DFT results

DFT-r2SCAN run on V₃Ga₂C₂ (vanadium gallium carbide) (P6₃/mmc), (0001) surface plane finished: γ_surf = 1.62 J m-2
DFT-r2SCAN run on HfTi12 (P63/m) finished: formation energy = 0.02 eV per atom
DFT-r2SCAN run on Hf6Zr7AsN12 (P-6m2) finished: bulk elastic modulus = 249 GPa
DFT-HSE06 run on Ge₂As₂O₇ (P-1) finished: calculated lowest direct bandgap = 5.22 eV, calculated electronic band gap Eg with SOC included = 5.18 eV
PET-MAD run on Sr₃Ca₂As₃ (strontium calcium arsenide) (P6₃/mcm), (0001) surface plane finished: ΔE_ads of undissociated NH₃ (relaxed and computed with an ML potential) = -0.94 eV
r²SCAN+rVV10 run on BaHfS3 (Pnma) finished: formation energy = -2.17 eV per atom
r²SCAN+rVV10 run on Mg₃₀HgZnSe₃₁ (magnesium mercury zinc selenide) (Cm) finished: net magnetization = 0.00 μB per atom
DFT-r2SCAN run on Ti₄Ge₄BiSb₃ (P4/nmm) finished: modulus of elasticity in shear = 82 GPa, Young's modulus E = 194 GPa
evGW0 run on GaAlO₃ (gallium aluminum oxide) (R-3) finished: calculated electronic band gap = 7.39 eV; vs expt.: GaAlO3 (alloy, R-3c): band gap = 6.45 eV (film, XPS energy-loss onset)
DFT-PBEsol run on Th₂Ta₂C₃ (thorium tantalum carbide) (C2/m), (101) surface plane finished: workfunction = 3.47 eV
r²SCAN+U run on V₄Si₄O₁₃ (P-1) finished: net magnetization = 0.00 μB per atom
r²SCAN+U run on Ba₃Ni₂PdO₉ (barium nickel palladium oxide) (P6₃/mmc) finished: net magnetization = 0.00 μB per atom
a search for surface states (r²SCAN) run on TlGaTe2 (C2), face: (0 0 1), atoms: as cut finished: calculated surface bandgap Eg = 1.26 eV
DFT-r2SCAN run on (013) Zr₆ON₂ surface (Pnnm) finished: workfunction = 3.40 eV
DFT-r2SCAN run on ZrGa₂Si (zirconium gallium silicide) (Cmcm), (010) surface plane finished: γ_surf = 0.89 J m-2
DFT-r2SCAN run on Ti-Cu-Zn compound TiCuZn₂ (P4/mmm) finished: largest atomic magnetic moment = 1.19 Bohr magnetons, saturation magnetization = 0.00 T, magnitude of the spin polarisation P at the Fermi energy = 0.00 %, magnetic energy difference ΔE = E_other − EFM (lowest-energy other order) = -132 meV per magnetic atom